Computed values

At the PBEsol level, Ca2NI (space group R-3m, no. 166) shows a ΔE_f of -1.35 eV per atom.

According to PET-OMat-S (machine-learned potential), SiGe (space group R-3m) (+2% uniaxial strain along [11-20]) (remark: without LO-TO splitting) has an ω_max(Γ) of 457 cm⁻¹. In the lab, Si0.5Ge0.5 (diamond-type random alloy, Fd-3m) shows a highest zone-centre phonon of 490 cm⁻¹ (film, 300 K, Raman scattering).

According to r2SCAN+SOC, TiO2 (space group P42/nmc) (remark: without LO-TO splitting) has an ω_max(Γ) of 671 cm⁻¹. Measurements on TiO2 (rutile, P42/mnm) find a highest zone-centre phonon of 826 cm⁻¹ (single crystal, B2g mode).

According to LDA, cubic Cu2Se (space group Fm-3m) has a longitudinal wave velocity of the polycrystalline aggregate of 3.871 km s⁻¹.

According to PBE0@PBE, a sheet of PbSeO3 (+1.5% biaxial strain in its plane) has an ionization potential (IP) of 7.21 eV.

At the PBEsol level, Ti2N2O (space group Cmc21) shows a shear modulus (VRH average) of 28.02 GPa, an E_Hill of 77.07 GPa, a Poisson's ratio (Hill) of 0.376, a longitudinal wave velocity of the polycrystalline aggregate of 7.012 km s⁻¹ and a polycrystalline transverse sound velocity of 3.131 km s⁻¹.

According to r²SCAN, a nanosheet of CdI2 (cadmium iodide) (remark: doubtful: it includes the strain energy of another functional's geometry) has a ΔE_f of -0.87 eV per atom.

At the MACE-MPA-0 (machine-learned potential) level, Sr2ZrTiO6 (strontium zirconium titanium oxide) (space group Pmm2, no. 25) shows an atomic volume of 13.6 Å^3/atom.

According to LDA, As3Ga3N4Sb2 (space group P3m1, no. 156) has an electronic DOS in a window of about ±0.4 eV centered on the Fermi energy of 0.347 states/eV per atom.

According to PBE+D3, CdSiN2 (space group R3m, no. 160) has an atomic volume of 12.4 Å^3/atom.

At the SCAN level, NbTa intermetallic (space group Pm-3m, no. 221) shows an atomic volume of 17.7 Å^3/atom.

According to PBE, YPdZnAl intermetallic (space group F-43m, no. 216) (same cell size and shape as ScPdZnAl) (remark: without LO-TO splitting) has an ω_max(Γ) of 256 cm⁻¹.

According to r²SCAN, MgRh6P4 (magnesium rhodium phosphide) (space group P-6m2, no. 187) ((0001) biaxial strain, ε = +2%) has an atomic volume of 13.9 Å^3/atom. Experimentally, unstrained MgRh6P4 (P-6m2) has a volume of 13.69 Å³/atom (diffraction).

According to SCAN, YLuTa2O8 (yttrium lutetium tantalum oxide) (space group P2, no. 3) ((010) biaxial strain, ε = +2.4%) has an electron effective mass of 1.89 m₀.

According to LDA, InAl4Sb5 (indium aluminum antimonide) (space group Cm, no. 8) has an atomic volume of 29.7 Å^3/atom.

According to optB88-vdW, NbMoS4 (niobium molybdenum sulfide) (space group P-3m1, no. 164) ((0001) biaxial strain, ε = +1.6%) (remark: doubtful: the average over energy may be far from the value at the Fermi level itself, and can even change the other way) has an electronic DOS in a window of about ±0.4 eV centered on the Fermi energy of 0.365 states/eV per atom.

At the PW91 level, Mn3InC (manganese indium carbide) (space group Pm-3m, no. 221) (nonmagnetic calculation) (remark: doubtful: it includes the strain energy of another functional's geometry) shows an energy relative to the FM-initialized state of 256.5 meV per Mn atom.

According to LDA, a sheet of HfSe2 (+0.8% uniaxial strain in its plane, at right angles to a shortest lattice vector) has a wavenumber of the lowest-lying optical phonon at the Brillouin zone centre (negative if imaginary) of 95.26 cm⁻¹.

At the PET-OMat-S (machine-learned potential) level, IrNi3Si4 (iridium nickel silicide) (space group Cc, no. 9) shows a B_0 of 176 GPa.

At the PBEsol level, ZrSi2O6 (space group C222, no. 21) shows a calculated bandgap energy of 5.05 eV.

According to MACE-MPA-0 (machine-learned potential), RhPtCu6 intermetallic (space group P-6m2, no. 187) (remark: without LO-TO splitting) has an ω_max(Γ) of 232 cm⁻¹.

According to PBEsol, Pb3ZrSn2O9 (space group Cmmm) has a ΔE_f of -1.83 eV per atom.

At the PBEsol level, ZrSnSe4 (zirconium tin selenide) (space group P-4m2, no. 115) shows an atomic volume of 24.4 Å^3/atom.

At the GW (G₀W₀@PBE) level, hexagonal BN ((0001) biaxial strain, ε = -0.5%) shows a calculated bandgap energy of 4.95 eV. Experimentally, unstrained BN (h-BN, P63/mmc) has a band gap of 6.1 eV.

According to PET-OMat-S (machine-learned potential), Pb6S5Se (space group C2/m, no. 12) ((100) biaxial strain, ε = -1.5%) has an atomic volume of 27.1 Å^3/atom.

At the MACE-MPA-0 (machine-learned potential) level, HfTiSi4 (hafnium titanium silicide) (space group Amm2, no. 38) (-1% [100] uniaxial strain) shows an atomic volume of 15.2 Å^3/atom.

According to PBEsol, S (space group C2/m, no. 12) (remark: doubtful) has an average band velocity magnitude at E_F of 5.802 10⁵ m/s.

At the LDA level, SrFe2PbO6 (space group P4/mmm) shows an electronic DOS in a window of about ±0.2 eV centered on the Fermi energy of 0.330 states/eV per atom, a spin polarization near the Fermi level of -11.26 % and a largest atomic spin magnetic moment of 2.553 μ_B.

At the optB88-vdW level, WReS2Se2 (space group R3m) shows an electronic DOS in a window of about ±0.2 eV centered on the Fermi energy of 0.684 states/eV per atom.

According to SCAN, a nanosheet of CdCl2 (cadmium chloride) has an EA of 3.77 eV.

According to PET-MAD-S 1.6 (machine-learned potential), Zr4Ge3Sn (space group P3m1) (remark: without LO-TO splitting) has an ω_max(Γ) of 244 cm⁻¹.

At the MACE-MPA-0+D3(BJ) (machine-learned potential) level, a sheet of BAs (remark: without LO-TO splitting) shows an ω_max(Γ) of 537 cm⁻¹.